First-principles data

| formula | symmetry | system | theory | remark | result | experiment |
|---|---|---|---|---|---|---|
| NaPtPO₄ | I4/mcm, #140 | - | MACE-MPA-0+D3(BJ) (machine-learned potential) | - | formation energy per atom -1.7 eV atom⁻¹ | - |
| TiGeO₄ | I4̄m2, #119 | (001) in-plane biaxial strain of -3% | r²SCAN | - | strain-induced change in total energy 21.29 meV per atom; average in-plane stress (tensile positive) -10.29 GPa | - |
| Mg₂Zn₃Se₄Te | R3m, #160 | - | r²SCAN | - | formation energy per atom -1.0 eV atom⁻¹ | - |
| SrZnGaGe₂ | I4̄m2, #119 | - | PBEsol | - | lowest Γ-point phonon frequency excluding acoustic modes (imaginary reported as negative) 55.38 1/cm | - |
| AlPO₄ | P2₁, #4 | +2.4% (001) biaxial strain, out-of-plane dimension fixed | r2SCAN+D3(BJ)-ATM | - | strain-induced change in total energy 1.852 meV per atom; average in-plane stress (tensile positive) 0.806 GPa | - |
| SO₂ | Aea2, #41 | - | rVV10 | - | atomic volume 17 Å^3/atom | volume = 18.45 Å³/atom (143 K, diffraction) |
| Zn2SSe | P-4m2 | at 1.5 GPa | MACE-MPA-0 (machine-learned potential) | - | lowest Γ-point phonon frequency excluding acoustic modes (imaginary reported as negative) 59.37 1/cm | - |
| Fr2CuCl5 | P4/mmm | - | PBEsol | - | C13 11.72 GPa; C33 24.20 GPa; C44 10.13 GPa; maximum local spin moment 0.303 μ_B; Poisson's ratio (Hill) 0.269; speed of sound (longitudinal, polycrystalline) 2.200 km s⁻¹ | - |
| YO₂ | C2/m, #12 | cell parameters taken from LaO₂ | PBEsol | - | avg. NN distance r_NN 2.045 angstrom; ⟨d_NN⟩ (Y site, 8-fold coordination) 2.517 angstrom | - |
| Fr₂LuAgBr₆ | Fm3̄m, #225 | -1.5% [110] uniaxial strain | PET-MAD-S 1.6 (machine-learned potential) | - | strain-induced change in total energy 0.680 meV per atom; uniaxial stress (tension positive) -0.415 GPa | - |
| Ta3MoN2 | P3m1 | - | optPBE-vdW | - | formation energy per atom -0.7 eV atom⁻¹ | - |
| Ru₃Al₅ | P4mm, #99 | - | MS-B86bl | - | electronic density of states near the Fermi level (within about 0.2 eV) 0.573 states/eV per atom | - |
| Nb₂Cr₃Mo | R3̄m, #166 | +1% (0001) biaxial strain, out-of-plane dimension fixed | r²SCAN | - | electronic density of states near the Fermi level (within about 0.2 eV) 1.083 states/eV per atom; strain-induced change in total energy 4.718 meV per atom; average in-plane stress (tensile positive) 4.934 GPa | - |
| HfSTe | P3m1, #156 | - | r2SCAN+D3(BJ) | - | lowest Γ-point phonon frequency excluding acoustic modes (imaginary reported as negative) 18.05 1/cm | - |
| KIF₆ | R3̄, #148 | - | PET-MAD-S 1.6 (machine-learned potential) | - | atomic volume 15 Å^3/atom | - |
| Ti₃Mo₂ | I4/mmm, #139 | - | PET-OMAD-S (machine-learned potential) | without LO-TO splitting | highest-frequency Γ mode without LO–TO splitting 267 1/cm | - |
| TiSn₃C₄ | R3m, #160 | - | HSE06 | - | theoretical lowest direct bandgap 2.503 eV | - |
| Na₃WO₃F₃ | R3, #146 | - | PBEsol | - | atomic volume 13 Å^3/atom | - |
| BeTe | F-43m | -1.5% uniaxial strain along [110] | GFN1-xTB (tight binding) | - | strain-induced change in total energy 2.306 meV per atom; uniaxial stress (tension positive) -2.329 GPa | - |
| cubic ReO3 | Pm-3m | - | r²SCAN | without LO-TO splitting | highest-frequency Γ mode without LO–TO splitting 708 1/cm | - |
| MgCdSe₂ | P4̄m2, #115 | - | r²SCAN | - | volumetric mass density 4.449 g cm⁻³; avg. NN distance r_NN 2.594 angstrom; lattice parameter a 4.279 angstrom; lattice parameter c 6.007 angstrom; ⟨d_NN⟩ (Se site, 4-fold coordination) 2.614 angstrom | - |
| Pb₄SSe₂Te | R3m, #160 | (112̄0) in-plane biaxial strain of -1.5% | GFN1-xTB (tight binding) | - | atomic volume 26 Å^3/atom | - |
| MgZnS₂ | P3m1, #156 | under 2 GPa | r²SCAN | - | lattice parameter a 3.870 angstrom; lattice parameter c 6.319 angstrom; volumetric mass density 3.116 g cm⁻³; avg. NN distance r_NN 2.343 angstrom; shortest Zn–neighbor distance in the first coordination shell 2.317 angstrom; longest Zn bond length in the first coordination shell 2.352 angstrom | - |
| Ga₃AlPSb₃ | Pmm2, #25 | - | r2SCAN50 | - | atomic volume 26 Å^3/atom | - |